First-principles data

1. ScRbTe<sub>2</sub> [R-3m, no. 166]: r²SCAN (remark: without LO-TO splitting) top zone-centre optical mode 234 cm-1
2. Al<sub>2</sub>IClBr<sub>4</sub> [P1, no. 1]: PET-OMat-S+D3(BJ) (machine-learned potential) (remark: without LO-TO splitting) top zone-centre optical mode 376 cm-1
3. Si<sub>2</sub>CGe [Fmm2, no. 42], -1.6% uniaxial strain along [001]: MACE-MPA-0 (machine-learned potential) (remark: without LO-TO splitting) top zone-centre optical mode 479 cm-1
4. AlCoF6 [R-3, #148]: r²SCAN (remark: without LO-TO splitting) top zone-centre optical mode 662 cm-1
5. Al<sub>5</sub>AsSb<sub>4</sub> [I-4, no. 82], at 1 GPa: r²SCAN (remark: without LO-TO splitting) top zone-centre optical mode 337 cm-1
6. PbNiZr<sub>2</sub> [P2<sub>1</sub>/m, no. 11], on the lattice of Zr2NiGe: MACE-MPA-0 (machine-learned potential) (remark: without LO-TO splitting) top zone-centre optical mode 250 cm-1
7. BiSeO [I4/mmm], +1% uniaxial strain along [001]: PBEsol (remark: without LO-TO splitting) top zone-centre optical mode 388 cm-1
8. GaAl2N3 [P3m1], at 1.5 GPa: r²SCAN (remark: without LO-TO splitting) top zone-centre optical mode 805 cm-1
9. L12 NiPt<sub>3</sub>, +2.25% shear strain between [110] and [001]: MACE-MPA-0 (machine-learned potential) (remark: without LO-TO splitting) top zone-centre optical mode 196 cm-1
10. Cu2TiTe3 [Imm2]: SevenNet-0 (machine-learned potential) (remark: without LO-TO splitting) top zone-centre optical mode 225 cm-1
11. PdNiV<sub>4</sub> [Cmmm, no. 65], +3% biaxial strain in the (001) plane: SevenNet-l3i5 (machine-learned potential) (remark: without LO-TO splitting) top zone-centre optical mode 259 cm-1
12. AgSr<sub>2</sub>LiO<sub>4</sub> [P4/mmm, no. 123], -3% uniaxial strain along [001]: AM05 (remark: without LO-TO splitting) top zone-centre optical mode 564 cm-1
13. YScSn2 [Amm2]: r²SCAN (remark: without LO-TO splitting) top zone-centre optical mode 200 cm-1
14. orthorhombic HCl, at 1 GPa: HSE06+D3 (remark: without LO-TO splitting) top zone-centre optical mode 2733 cm-1; vs experiment: HCl (Cmc21) at ambient pressure: highest zone-centre phonon 2748 cm⁻¹ (77 K, vibrational spectroscopy)
15. In<sub>5</sub>NP<sub>4</sub> [R3m, no. 160], -3% uniaxial strain along [0001]: r²SCAN (remark: without LO-TO splitting) top zone-centre optical mode 520 cm-1
16. Au<sub>2</sub>SrSiS<sub>3</sub>Se [P1, no. 1]: PET-MAD-S 1.6 (machine-learned potential) (remark: without LO-TO splitting) top zone-centre optical mode 500 cm-1
17. CdSrAsI [R-3m, no. 166], +2% biaxial strain in the (0001) plane: rVV10 (remark: without LO-TO splitting) top zone-centre optical mode 162 cm-1
18. CuZr<sub>2</sub>Hf [P4/mmm, no. 123], -0.8% biaxial strain in the (001) plane: PBEsol (remark: without LO-TO splitting) top zone-centre optical mode 183 cm-1
19. In<sub>2</sub>Ir [Fm-3m, no. 225]: AM05+SOC (remark: without LO-TO splitting) top zone-centre optical mode 150 cm-1
20. ZrBaN<sub>2</sub> [P4/nmm, no. 129], at 8 GPa: PBEsol (remark: without LO-TO splitting) top zone-centre optical mode 743 cm-1
21. Y<sub>2</sub>SSe<sub>2</sub> [R-3m, no. 166]: rVV10 (remark: without LO-TO splitting) top zone-centre optical mode 253 cm-1
22. GaPt<sub>2</sub>CaSr [Imm2, no. 44], -0.5% biaxial strain in the (010) plane: r²SCAN (remark: without LO-TO splitting) top zone-centre optical mode 216 cm-1
23. VMoSi2 [Pmm2]: PET-MAD-S 1.6 (machine-learned potential) (remark: doubtful: it relaxed to a cell whose proportions differ from the given one's by over 8%; without LO-TO splitting) top zone-centre optical mode 418 cm-1
24. R-Nb<sub>2</sub>O<sub>5</sub> [C2/m, no. 12]: PET-OMat-S (machine-learned potential) (remark: without LO-TO splitting) top zone-centre optical mode 791 cm-1; vs experiment: highest zone-centre phonon 995 cm⁻¹ (N, 298 K)